First-principles data

zirconium copper silicide (Zr3Cu4Si4) (Immm); r²SCAN, at 300 K with vibrations; equilibrium volume at room temperature (r2SCAN + phonons): 15.02 Å3/atom
weberite-type calcium pyroantimonate; r²SCAN, at 300 K with vibrations; equilibrium volume at room temperature (r2SCAN + phonons): 12.86 Å3/atom; vs experiment: Ca2Sb2O7 (Fd-3m): volume 12.27 Å³/atom (diffraction)